Simulation summary

At the DFT (r2SCAN) level, HfZrTa3NbC6 (Cm, No. 8) (+1.5% uniaxial deformation along [001]) shows an a-axis lattice constant of 13.93 Å, a lattice parameter b of 3.194 Å, a c lattice constant of 6.516 Å, a ρ of 11.52 g/cm3, a mean distance to the closest neighbouring atom of 2.232 Å and a minimum first-shell coordination distance d_min of Nb of 2.225 Å.
At the PBE+D3(BJ) level, SnPtSe4 (C2/m) (-1.2% biaxial strain in the (100) plane) shows an a-axis lattice constant of 12.91 Å, a lattice parameter b of 3.765 Å, a c lattice constant of 6.499 Å, a ρ of 7.603 g/cm3, a mean distance to the closest neighbouring atom of 2.556 Å and a minimum first-shell coordination distance d_min of Se of 2.521 Å.
At the PBE+D3(BJ) level, Bi2Sr2MgCu2O8 (I4/mmm, No. 139) (at 3 GPa) shows an a-axis lattice constant of 3.671 Å, a c lattice constant of 29.88 Å, a ρ of 7.197 g/cm3, a mean distance to the closest neighbouring atom of 2.133 Å, a minimum first-shell coordination distance d_min of Cu of 1.836 Å and a longest Cu bond length in the first coordination shell of 1.836 Å.
In experiments on unstrained Cs2CdSe2O6 (R-3m), a = 5.825, c = 20.801 Å (298 K, diffraction). At the DFT (LDA) level, Cs2CdSe2O6 (R-3m, No. 166) ((10-10) in-plane biaxial strain of -1.5%) shows an a-axis lattice constant of 5.784 Å, a c lattice constant of 19.86 Å, a ρ of 5.550 g/cm3, a mean distance to the closest neighbouring atom of 1.997 Å, a minimum first-shell coordination distance d_min of Cd of 2.290 Å and a longest Cd bond length in the first coordination shell of 2.316 Å.
According to DFT-PBE, Li2Fe3TeO8 (P63mc, No. 186) ((0001) in-plane biaxial strain of +1.5%) has an a-axis lattice constant of 6.045 Å, a c lattice constant of 9.786 Å, a ρ of 4.687 g/cm3, a mean distance to the closest neighbouring atom of 1.975 Å, a minimum first-shell coordination distance d_min of Fe of 1.975 Å and a longest Fe bond length in the first coordination shell of 2.144 Å.
At the DFT-PBEsol level, Sr2ZrCrO6 (P4/mmm, No. 123) shows an a-axis lattice constant of 4.008 Å, a c lattice constant of 7.868 Å, a ρ of 5.446 g/cm3 and a mean distance to the closest neighbouring atom of 2.096 Å.
At the DFT-PBEsol level, SrAl2SnO6 (R32) (at 7.5 GPa) shows an a-axis lattice constant of 5.204 Å, a c lattice constant of 12.78 Å, a ρ of 5.923 g/cm3, a mean distance to the closest neighbouring atom of 1.939 Å and a mean distance d_avg of the 12 nearest atoms from the Sr site of 2.634 Å.
According to DFT-PBEsol, WMoN2 (P63/mmc, No. 194) ((0001) in-plane biaxial strain of +0.8%) has an a-axis lattice constant of 2.854 Å, a c lattice constant of 11.38 Å, a ρ of 12.74 g/cm3, a mean distance to the closest neighbouring atom of 2.165 Å, a minimum first-shell coordination distance d_min of W of 2.200 Å and a longest W bond length in the first coordination shell of 2.200 Å.
According to DFT (r2SCAN), Pb3Cd3S2Se4 (P4mm, No. 99) has an a-axis lattice constant of 4.204 Å, a c lattice constant of 17.39 Å, a ρ of 7.234 g/cm3, a mean distance to the closest neighbouring atom of 2.780 Å and a minimum first-shell coordination distance d_min of Pb of 2.814 Å.
According to DFT-PBE, Mg3ZnO4 (Pmmm) has an a-axis lattice constant of 3.024 Å, a lattice parameter b of 4.268 Å, a c lattice constant of 6.038 Å, a ρ of 4.311 g/cm3, a mean distance to the closest neighbouring atom of 2.124 Å and a minimum first-shell coordination distance d_min of Zn of 2.134 Å.
At the DFT-PBEsol level, Cd2STe (P3m1) (-1% uniaxial strain along [11-20]) shows an a-axis lattice constant of 4.366 Å, a c lattice constant of 14.30 Å, a ρ of 5.451 g/cm3, a mean distance to the closest neighbouring atom of 2.622 Å, a minimum first-shell coordination distance d_min of Cd of 2.516 Å and a longest Cd bond length in the first coordination shell of 2.824 Å.
In experiments on Li3AsO4 (Pnma), a = 10.76 Å (X-ray powder diffraction, on the paper's own axes). In experiments on unstrained Li3AsO4 (orthorhombic, Pnma), the density is 3.07 g/cm³. At the DFT-PBE level, γ-Li3AsO4 (Pnma) (-1.5% biaxial strain in the (001) plane) shows an a-axis lattice constant of 10.73 Å, a lattice parameter b of 6.248 Å, a c lattice constant of 5.206 Å, a ρ of 3.041 g/cm3, a mean distance to the closest neighbouring atom of 1.802 Å and a minimum first-shell coordination distance d_min of As of 1.715 Å.
According to DFT-PBE, YGaN2 (P-4m2, No. 115) (-1.5% uniaxial deformation along [001]) has an a-axis lattice constant of 3.521 Å, a c lattice constant of 4.809 Å, a ρ of 5.198 g/cm3, a mean distance to the closest neighbouring atom of 2.090 Å, a minimum first-shell coordination distance d_min of Ga of 2.043 Å and a longest Ga bond length in the first coordination shell of 2.043 Å.
According to DFT-PBEsol, Ti2CO2 (I-4m2, No. 119) (at 12 GPa) has an a-axis lattice constant of 3.221 Å, a c lattice constant of 10.60 Å, a ρ of 4.221 g/cm3, a mean distance to the closest neighbouring atom of 1.858 Å, a minimum first-shell coordination distance d_min of C of 2.001 Å and a longest C bond length in the first coordination shell of 2.001 Å.
At the DFT (r2SCAN) level, BaCaTi2O6 (Amm2, No. 38) shows an a-axis lattice constant of 7.819 Å, a lattice parameter b of 5.578 Å, a c lattice constant of 5.617 Å, a ρ of 5.004 g/cm3, a mean distance to the closest neighbouring atom of 2.039 Å and a minimum first-shell coordination distance d_min of Ba of 2.754 Å.
According to PBE+U, FeHg2F6 (P-3m1, No. 164) has an a-axis lattice constant of 9.992 Å and a c lattice constant of 5.192 Å.
At the DFT-PBEsol level, TiGe2O6 (C222, No. 21) (at 5 GPa) shows an a-axis lattice constant of 5.239 Å, a lattice parameter b of 9.529 Å, a c lattice constant of 6.032 Å, a ρ of 3.189 g/cm3, a mean distance to the closest neighbouring atom of 1.730 Å and a minimum first-shell coordination distance d_min of Ti of 1.779 Å.
Experiment gives PbZrO3 (Amm2) a = 4.134, b = 5.89, c = 5.897 Å (diffraction, on the paper's own axes). Experiment gives unstrained PbZrO3 (Pbam) a density of 8.3 g/cm³. According to DFT-PBEsol, lead zirconium oxide (Amm2, No. 38) ((010) in-plane biaxial strain of +1%) has an a-axis lattice constant of 4.159 Å, a lattice parameter b of 5.818 Å, a c lattice constant of 6.055 Å, a ρ of 7.853 g/cm3, a mean distance to the closest neighbouring atom of 2.101 Å and a minimum first-shell coordination distance d_min of O of 2.016 Å.
At the DFT (r2SCAN) level, Sr2HfTiO6 (Amm2, No. 38) (+2.4% uniaxial deformation along [100]) shows an a-axis lattice constant of 8.151 Å, a lattice parameter b of 5.681 Å, a c lattice constant of 5.704 Å, a ρ of 6.257 g/cm3, a mean distance to the closest neighbouring atom of 2.103 Å and a minimum first-shell coordination distance d_min of Sr of 2.722 Å.
According to DFT-PBEsol, Pb3HgSnS5 (I4mm) (at 1 GPa) has an a-axis lattice constant of 4.098 Å, a c lattice constant of 28.55 Å, a ρ of 7.627 g/cm3, a mean distance to the closest neighbouring atom of 2.754 Å, a minimum first-shell coordination distance d_min of S of 2.633 Å and a longest S bond length in the first coordination shell of 3.064 Å.
In experiments on NbN (P-6m2), a = 2.95, c = 2.772 Å (WC type, N-deficient, NbN0.80-NbN0.90). In experiments on NbN (cubic, Fm-3m), the density is 8360 kg/m³. According to DFT (r2SCAN), WC-type niobium(III) nitride (P-6m2, No. 187) has an a-axis lattice constant of 2.953 Å, a c lattice constant of 2.876 Å, a ρ of 8.174 g/cm3, a mean distance to the closest neighbouring atom of 2.230 Å, a minimum first-shell coordination distance d_min of N of 2.230 Å and a longest N bond length in the first coordination shell of 2.230 Å.
According to DFT-PBE, CdZn5O6 (Cm) (-1% uniaxial strain along [100]) has an a-axis lattice constant of 12.16 Å, a lattice parameter b of 3.343 Å, a c lattice constant of 7.974 Å, a ρ of 5.666 g/cm3, a mean distance to the closest neighbouring atom of 2.013 Å and a minimum first-shell coordination distance d_min of O of 1.972 Å.
At the DFT-PBE level, Ge5SiN8 (I-4, No. 82) ((001) in-plane biaxial strain of -1.5%) shows an a-axis lattice constant of 6.730 Å, a c lattice constant of 6.877 Å, a ρ of 5.367 g/cm3, a mean distance to the closest neighbouring atom of 1.813 Å, a minimum first-shell coordination distance d_min of Si of 1.762 Å and a longest Si bond length in the first coordination shell of 1.762 Å.
When TiSe2 (hexagonal, P-3m1) at ambient pressure is measured, a = 3.53 Å and the density is 5.26 g/cm³. According to r2SCAN+D3(BJ), 1T-titanium(IV) selenide (at 1.5 GPa) has an a-axis lattice constant of 3.513 Å, a c lattice constant of 5.875 Å, a ρ of 5.443 g/cm3, a mean distance to the closest neighbouring atom of 2.536 Å, a minimum first-shell coordination distance d_min of Ti of 2.536 Å and a longest Ti bond length in the first coordination shell of 2.536 Å.
At the DFT (r2SCAN) level, Hf3ZrTiN5 (Imm2, No. 44) shows an a-axis lattice constant of 3.170 Å, a lattice parameter b of 4.486 Å, a c lattice constant of 15.87 Å, a ρ of 10.96 g/cm3, a mean distance to the closest neighbouring atom of 2.220 Å and a minimum first-shell coordination distance d_min of Zr of 2.243 Å.
According to PBE+D3(BJ), SnSSe (Cm, No. 8) has an a-axis lattice constant of 24.50 Å, a lattice parameter b of 3.757 Å, a c lattice constant of 6.500 Å, a ρ of 5.291 g/cm3 and a mean distance to the closest neighbouring atom of 2.642 Å.
At the DFT (r2SCAN) level, Ni4SiGe3 (Pm, No. 6) (-2% uniaxial deformation along [010]) shows an a-axis lattice constant of 5.332 Å, a lattice parameter b of 3.327 Å, a c lattice constant of 5.806 Å, a ρ of 7.751 g/cm3, a mean distance to the closest neighbouring atom of 2.311 Å and a minimum first-shell coordination distance d_min of Ge of 2.319 Å.
At the DFT-PBEsol level, Sn4S5Se3 (Cm) (-1.6% uniaxial strain along [100]) shows an a-axis lattice constant of 12.56 Å, a lattice parameter b of 7.595 Å, a c lattice constant of 7.370 Å, a ρ of 4.992 g/cm3, a mean distance to the closest neighbouring atom of 2.600 Å and a minimum first-shell coordination distance d_min of Sn of 2.564 Å.
According to rev-vdW-DF2, TaMoSe2Te2 (P-6m2, No. 187) ((0001) in-plane biaxial strain of +2.4%) has an a-axis lattice constant of 3.545 Å, a c lattice constant of 13.37 Å, a ρ of 7.872 g/cm3, a mean distance to the closest neighbouring atom of 2.692 Å, a minimum first-shell coordination distance d_min of Ta of 2.784 Å and a longest Ta bond length in the first coordination shell of 2.784 Å.
At the DFT-PBEsol level, SnGeSi3 (R3m, No. 160) ((0001) in-plane biaxial strain of -1%) shows an a-axis lattice constant of 3.988 Å, a c lattice constant of 49.72 Å, a ρ of 4.010 g/cm3, a mean distance to the closest neighbouring atom of 2.405 Å, a minimum first-shell coordination distance d_min of Sn of 2.514 Å and a longest Sn bond length in the first coordination shell of 2.635 Å.
At the DFT-PBE level, YbReMnSb2 (P3m1) (at 1 GPa) shows an a-axis lattice constant of 3.953 Å, a c lattice constant of 8.410 Å, a ρ of 9.596 g/cm3, a mean distance to the closest neighbouring atom of 2.727 Å, a minimum first-shell coordination distance d_min of Sb of 2.648 Å and a longest Sb bond length in the first coordination shell of 2.733 Å.
According to DFT-PBE, CuAlHfTiO6 (R3) has an a-axis lattice constant of 5.174 Å, a c lattice constant of 13.66 Å, a ρ of 6.494 g/cm3 and a mean distance to the closest neighbouring atom of 1.932 Å.